With DFT-PBE, we obtain for beta-Sn₃N₄(0001) surface (8.6 Å film) an ionization energy of 5.81 eV. In the lab, Sn3N4 (Fd-3m) shows an ionisation energy of 5.9 eV (film).
With revPBE, we obtain for Si₂GeC [P4̄m2, tetragonal] (remark: doubtful: it includes the strain energy of another functional's geometry) a formation energy referenced to the F4̄3m phases of SiC and SiGe of 434.0 meV/atom.
Calculations on KCdSb(100) surface [P4/nmm, tetragonal] (9.6 Å film) with DFT-PBEsol yield an electron affinity (EA) of 2.79 eV.
Calculations on Zn₃Ga₂O₆ [R3m, rhombohedral] with DFT-PBE yield a lattice constant a of 3.239 angstrom and a c lattice constant of 42.12 angstrom.
Calculations on MgZn2-type KAu₂ with PET-MAD-S 1.6 (machine-learned potential) yield a formation energy of -0.33 eV/atom.
Calculations on Hf5Zr2N7 [R-3m] with vdW-DF-C09 (remark: doubtful: it includes the strain energy of another functional's geometry) yield a formation energy of -2.22 eV/atom.
Calculations on rocksalt LiCl(110) surface (9.0 Å film) with DFT-PBEsol yield an electron affinity (EA) of 1.54 eV.
With PBE+D3(BJ), we obtain for a neutral Cl vacancy in HfNCl [Pmmn] (24-atom cell) an average outward breathing displacement of the defect's nearest neighbours of 0.022 angstrom and a maximum host-atom displacement of 0.063 angstrom.
Calculations on ordered AlP₀.₅As₀.₅(010) surface [Cm, monoclinic] (9.9 Å film) with DFT-r2SCAN yield an electron affinity (EA) of 4.56 eV.
With SevenNet-l3i5 (machine-learned potential), we obtain for Co_Ir in IrCuAl₂ [P6₃mc, hexagonal] (1 in 8) a substitutional energy of 0.84 eV.
With PET-OMat-S (machine-learned potential), we obtain for Ni₃Ga₂Sn₂ [C2/m, monoclinic] (remark: without LO-TO splitting) a maximum zone-center phonon frequency (no LO-TO splitting) of 264 cm⁻¹.
Calculations on an isolated sheet of CdCl₂ with DFT-PBEsol yield an ionization energy of 7.92 eV.
Calculations on L12 Ni₃Fe(111) surface [Pm3̄m, cubic] (4.0 Å film) with SevenNet-l3i5 (machine-learned potential) yield a surface formation energy of 1.71 J m-2.
Calculations on Cu_Ca in CaMgF₄ [I4₁md, tetragonal] (1 in 4) with DFT-PBE yield a calculated maximum gap around the Fermi energy of 3.836 eV and a calculated highest occupied to lowest unoccupied eigenvalue gap of 0.526 eV.
Calculations on an isolated sheet of ordered InTe₀.₅Se₀.₂₅S₀.₂₅ [Pm, monoclinic] (1 layer) with vdW-DF (remark: doubtful) yield an electron affinity (EA) of 4.01 eV.
With PBE+D3(BJ), we obtain for a vanadium-on-tin substitution in SnPtS₂Se₂ [P3m1, trigonal] (1 in 4) a lattice constant a of 3.681 angstrom, a c lattice constant of 10.88 angstrom, an average distance from the impurity site to the 6 nearest atoms of 2.465 angstrom and a relative variation of the volume per atom of -2.720 %.